Computed values

Crystal	Space group	Case	Method	Remark	Result	experimental value
MoSeTe	-	freestanding sheet	DFT-LDA	-	calculated band gap 1.44 eV	-
Mo4Se7S	-	neutral Mo vacancy (next to 6 Se) in a sheet, 36-atom cell	DFT (r2SCAN)	doubtful	net spin magnetisation per cell 4 Bohr magnetons	-
ordered Cd0.6Zn0.4S	Cm	(010)-oriented surface, 5.9 Å film	DFT (PBEsol)	-	average nearest-neighbor distance ⟨d_NN⟩ 2.358 Å; geometric slab thickness excluding atomic radii 4.435 Å; minimum nearest-neighbour distance 2.247 Å	-
AlRu	P4/mmm	Ge_{Al}, under -2.4% of biaxial strain in the (001) plane, 1 in 16	DFT (PBE)	doubtful: it includes the strain energy of another functional's geometry	substitution energy 0.63 eV	-
Al6BGaP8	I-4m2	neutral Al_{P} (next to 1 B), 32-atom cell	r²SCAN+D4	doubtful: the moment doesn't fit the electron count, so bands are partly filled on this k-mesh	net spin magnetisation per cell 0.667 Bohr magnetons; max. atomic spin moment m_s 0.057 Bohr magnetons	-
GeSiW	I4mm	(110)-oriented surface, 11.5 Å film	PW91	doubtful: it includes the strain energy of another functional's geometry	surface energy 1.90 J m⁻²	-
O3ScY	C2/m	(100)-oriented surface, 11.6 Å film	RPBE	-	E_vac − E_CBM 1.95 eV	-
alpha-Bi2Se3	-	As_{Se} (3-fold site), 4.76% As	hybrid DFT (HSE06)	-	calculated widest gap in the density of states around E_F 0.392 eV; calculated ε(lowest unoccupied) − ε(highest occupied) 0.000 eV	undoped Bi2Se3 (R-3m): band gap = 0.3 eV (298 K)
Mn6SnBi	P-6m2	-	DFT (r2SCAN)	-	near-Fermi-level density of states (DOS, window half-width ≈ 0.4 eV) 0.927 states/eV per atom; near-E_F spin polarization -17.52 %; max. atomic spin moment m_s 3.199 Bohr magnetons	-
AlF4Tl	I4/mcm	neutral V_{Tl}, 24-atom cell	HSEsol	-	calculated widest gap in the density of states around E_F 4.698 eV	-
2H beta-GaSe	-	under +2.4% of biaxial strain in the (0001) plane	PBE+D3(BJ)	-	a-axis length 3.868 Å; lattice parameter c 15.86 Å	unstrained GaSe (P63/mmc): a = 3.76, c = 15.94 Å (X-ray diffraction)
MoTaW	Fmm2	-	RPBE	-	calculated band gap 0.00 eV	-
ordered W0.75Mo0.25S0.5Se1.5	P3m1	-	DFT-LDA	-	calculated widest gap in the density of states around E_F 0.582 eV; calculated ε(lowest unoccupied) − ε(highest occupied) 0.582 eV	-
Na2H8AsPO10	Pm	-	hybrid DFT (HSE06)	doubtful: it includes the strain energy of another functional's geometry	ΔE_mix vs. P21/m NaH4AsO5 and P21/m NaH4PO5 0.694 meV atom⁻¹	-
AlGa3In2Sb6	C222	-	DFT-LDA	doubtful: it includes the strain energy of another functional's geometry	E_f 0.01 eV per atom	-
GeSi3Sn2	Imm2	(100)-oriented surface, 8.2 Å film, hydrogen-capped	DFT (r2SCAN)	doubtful: it includes the strain energy of another functional's geometry	excess energy per unit surface area vs. the bulk and free H2 molecules 0.244 J m⁻²	-
O3S3W2	Fmmm	-	revTPSS	-	calculated band gap 0.00 eV	-
orthorhombic perovskite CdO3Sn	-	-	LAK	-	calculated band gap 1.57 eV	band gap = 3.0 eV (powder)
AlF8ScTl2	I4/mmm	-	DFT (r2SCAN)	-	volume 15.7 Å3/atom	-
stishovite (O2Si)	P4_2/mnm	neutral O_{i}, 24-atom cell, O-rich	DFT (PBE)	doubtful: it includes the strain energy of another functional's geometry	formation energy E_f 5.93 eV	-
ordered Zr0.25Ti0.75O2	C222	neutral V_{O} (site 1 of 3), 36-atom cell	DFT (PBE)	doubtful: the moment doesn't fit the electron count, so bands are partly filled on this k-mesh	net spin magnetisation per cell 1.333 Bohr magnetons; max. atomic spin moment m_s 0.121 Bohr magnetons	-
Cu3Al4	C2/m	B substituting for Al (next to 5 Al and 7 Cu), 1 in 20	DFT (PBE)	-	substitution energy 1.66 eV	-
ZrW2	Fd-3m	neutral Zr vacancy, 24-atom cell	rev-vdW-DF2	-	near-Fermi-level density of states (DOS, window half-width ≈ 0.4 eV) 0.757 states/eV per atom	-
Fe2N3V	P3m1	neutral C_{i}, 24-atom cell, from the pure elements	DFT (PBEsol)	doubtful	formation energy E_f 2.82 eV	-